PBE run on Ag6BSi2 (P-62m) finished: density of states within about 0.2 eV of the Fermi energy = 0.312 states/eV per atom
PBE run on La5YO9 (P3m1), +2.4% biaxial strain in the (0001) plane, other dimensions held finished: energy relative to the unstrained structure = 16.90 meV/atom, half-trace of the in-plane stress tensor (compression negative) = 6.817 GPa
PBEsol run on CaCu5 (P6/mmm), +1% biaxial strain in the (11-20) plane, other dimensions held finished: mean nearest-neighbor separation = 2.549 Å, smallest first-neighbour distance of copper = 2.477 Å, longest Cu bond length in the first coordination shell = 2.524 Å
TPSS run on Bi₂Sb₂SeS₃Te₂, 2D sheet finished: calculated E_gap = 1.06 eV
r2SCAN run on rhombohedral CuFeMn₂O₆ (R3, No. 146) finished: calculated E_gap = 0.18 eV
PET-OMat-S (machine-learned potential) run on Fe2AsI, sheet, +0.5% uniaxial strain in its plane, at right angles to a shortest lattice vector finished: energy relative to the unstrained structure = 0.076 meV/atom, uniaxial membrane stress (negative in compression) = 0.155 N/m
PBE run on rhombohedral ScTiC₂ (R3̄m, No. 166) finished: average volume per atom = 11.4 Å³ per atom
r2SCAN run on berthierite (FeSb2S4) (Pnma), -1.6% uniaxial strain along [100] (remark: doubtful) finished: longest S bond length in the first coordination shell = 2.450 Å, average Poisson strain = 0.381 %
Stillinger-Weber (force field) run on trigonal Cd₃ZnSe₂Te₂ (P3m1, No. 156), -4.5% [0001] uniaxial strain, lateral dimensions fixed (remark: without LO-TO splitting) finished: highest-frequency Γ mode without LO–TO splitting = 310 cm⁻¹
PBEsol run on SnO, sheet, +2% uniaxial strain along a shortest lattice vector finished: energy relative to the unstrained structure = -0.237 meV/atom, uniaxial membrane stress (negative in compression) = -0.121 N/m
PBE run on trigonal InGa₅P₅As (P3m1, No. 156), +2% [0001] uniaxial strain, lateral dimensions fixed finished: mean nearest-neighbor separation = 2.429 Å, smallest first-neighbour distance of gallium = 2.400 Å, longest Ga bond length in the first coordination shell = 2.516 Å
PBEsol run on rhombohedral Sb, (0001)-plane biaxial strain: +1.5% finished: wavenumber of the lowest-lying optical phonon at the Brillouin zone centre (negative if imaginary) = 75.45 cm⁻¹
r2SCAN run on Sr4Fe6SbO12 (Fmm2) finished: net spin moment = 0.04 μ_B/atom
SevenNet-l3i5 (machine-learned potential) run on rhombohedral BiInGa₂O₆ (R3, No. 146) finished: B0 = 148 GPa
WC run on monoclinic Pb₃ZrTi₂O₉ (Pm, No. 6) (remark: doubtful: it includes the strain energy of another functional's geometry) finished: E_f = -2.41 eV/atom
PBE run on Cs₂AgInCl₆ double perovskite (Fm3̄m, No. 225) (remark: without LO-TO splitting) finished: highest-frequency Γ mode without LO–TO splitting = 257 cm⁻¹ [experiment: highest zone-centre phonon = 298 cm⁻¹ (powder, Raman spectroscopy)]
PET-OMat-S (machine-learned potential) run on rhombohedral CdPbSTe (R3m, No. 160) finished: arithmetic mean of the Voigt and Reuss shear moduli = 15.27 GPa, VRH Young's modulus = 41.37 GPa, second-order elastic constant C11 = 72.95 GPa, second-order elastic constant C12 = 39.85 GPa, second-order elastic constant C13 = 35.67 GPa, second-order elastic constant C33 = 60.21 GPa
PBEsol run on hexagonal NaNbS₂ (P6₃/mmc, No. 194) (remark: without LO-TO splitting) finished: highest-frequency Γ mode without LO–TO splitting = 420 cm⁻¹
PBEsol run on orthorhombic Co₂ZrSnH₆ (Amm2, No. 38), (001)-plane biaxial strain: +1.6% finished: density of states within about 0.2 eV of the Fermi energy = 0.490 states/eV per atom, spin polarization ratio near the Fermi energy = -5.40 %, highest spin moment of any atom = 0.308 μB, energy relative to the unstrained structure = 2.932 meV/atom, half-trace of the in-plane stress tensor (compression negative) = 3.570 GPa
PBEsol run on Sr2HfTiO6 (P4/mmm), +2% uniaxial strain along [100] finished: average volume per atom = 12.9 Å³ per atom
PET-OMat-S (machine-learned potential) run on CdCrSe2 (R3m) finished: average volume per atom = 27.0 Å³ per atom
PBE run on tetragonal BaC₂ (I4/mmm, No. 139) finished: static dielectric constant = 12.1
PBEsol run on monoclinic SnSi₂Ge₃ (Cm, No. 8) finished: E_f = 0.06 eV/atom
vdW-DF-cx run on orthorhombic Na₂KS₃ (Amm2, No. 38), +2.25% [100] uniaxial strain, lateral dimensions fixed finished: direction-averaged hole mass mh (harmonic mean) = 1.422 m0
PBE+D3(BJ) run on trigonal TiPt₃SSe₇ (P3m1, No. 156), (112̄0)-plane biaxial strain: -2.4% finished: density of states within about 0.4 eV of the Fermi energy = 0.301 states/eV per atom, spin polarization ratio near the Fermi energy = 11.58 %, highest spin moment of any atom = 0.145 μB, energy relative to the unstrained structure = 9.176 meV/atom, half-trace of the in-plane stress tensor (compression negative) = -3.195 GPa
PBEsol run on CrAl2N3 (Pmmn) (remark: not the ground state) finished: average volume per atom = 8.4 Å³ per atom
LDA run on monoclinic CrPdOSe (Cm, No. 8), [010], [100] shear strain component = +2.25% finished: net spin moment = 0.00 μ_B/atom
PBE run on monoclinic Ni₄B₃, (100)-plane biaxial strain: -1.5% finished: average volume per atom = 8.4 Å³ per atom [experiment: unstrained Ni4B3 (C2/c): volume = 8.52 Å³/atom (diffraction)]
MACE-MPA-0 (machine-learned potential) run on monoclinic In₃Ga₂AlN₆ (Cm, No. 8) (remark: without LO-TO splitting) finished: highest-frequency Γ mode without LO–TO splitting = 669 cm⁻¹
PBEsol run on orthorhombic SrTiO₃ (Imma, No. 74) finished: average volume per atom = 11.8 Å³ per atom [experiment: SrTiO3 (Pm-3m): volume = 11.91 Å³/atom (diffraction)]
HSE06@PBE run on orthorhombic SiO₂ (Ima2, No. 46) finished: calculated smallest valence-to-conduction band gap at the same k-point = 7.713 eV [experiment: SiO2 (P42/mnm): optical gap = 8.75 eV (single crystal, 290 K, optical absorption threshold)]
PBE+D3(BJ) run on Ga2Bi2Te3 (R-3m) finished: average volume per atom = 28.0 Å³ per atom